Simulation summary

[HSE06] orthorhombic BTO: calculated Eg = 3.84 eV [measured: BaTiO3 (P4mm): band gap = 3.55 eV (polycrystal, optical band gap)]
[LDA] Cu6Sn5 in C2/c, monoclinic, (001) plane strained biaxially by -3%: D(E) averaged from about 0.4 eV below to about 0.4 eV above EF = 0.307 states/eV per atom, E_strained − E_unstrained = 17.56 meV atom⁻¹, direction-averaged in-plane stress σip (positive for tension) = -5.417 GPa
[GFN1-xTB (tight binding)] Al2As2GaP in I-4m2, tetragonal, (001) plane strained biaxially by +1%: cell volume per atom = 22.4 Å³ per atom
[rev-vdW-DF2] NbTe4W in P-6m2, hexagonal, +2% uniaxial deformation along [1-100]: mean ε_trans = -0.497 %
[r2SCAN] ordered Ta0.75Nb0.25C in Pm-3m, cubic, (001) plane strained biaxially by +0.8%: DOS(EF) = 0.336 states/eV per atom
[LDA] ordered CsTa0.5Nb0.5O3 in P4/mmm, tetragonal: elastic constant C33 = 399.3 GPa, elastic constant C44 = 118.7 GPa, isotropic Poisson ratio (VRH) = 0.235, isotropic aggregate VP = 6.905 km/s, transverse sound velocity vt of the polycrystalline aggregate = 4.064 km/s, Debye temperature (elastic) = 564.3 K
[PBE] Cu2HgSe4Si in I-4, tetragonal, (001) plane strained biaxially by -1.6%: cell volume per atom = 23.1 Å³ per atom
[PBE+D3(BJ)] ordered In0.75Ga0.25S in Cm, monoclinic, fixed In3GaSe4 cell: directionally averaged hole effective mass (harmonic mean) = 0.294 m₀
[MACE-MPA-0 (machine-learned potential)] LaTaO4 (lanthanum tantalate) in Cmmm, orthorhombic: cell volume per atom = 15.0 Å³ per atom [measured: LaTaO4 (Cmc21): volume = 13.63 Å³/atom (diffraction)]
[AM05] CoFe4O5 in I4/mmm, tetragonal, [110]–[001] shear strain: +4.5% (remark: doubtful: the cells may differ in a second way, such as a distortion that only some of them made, so their differences needn't come from the stated change): D(E) averaged from about 0.2 eV below to about 0.2 eV above EF = 0.619 states/eV per atom, spin polarization near EF = -88.50 %, maximum spin magnetic moment on a single atom = 3.710 μB
[LAK] B4Co3LaO12 in R32, rhombohedral, (0001) plane strained biaxially by +3%: directionally averaged hole effective mass (harmonic mean) = 2.396 m₀
[PBE] HfNbSe4 in P2/m (remark: doubtful: it includes the strain energy of another functional's geometry): formation energy = -1.03 eV/atom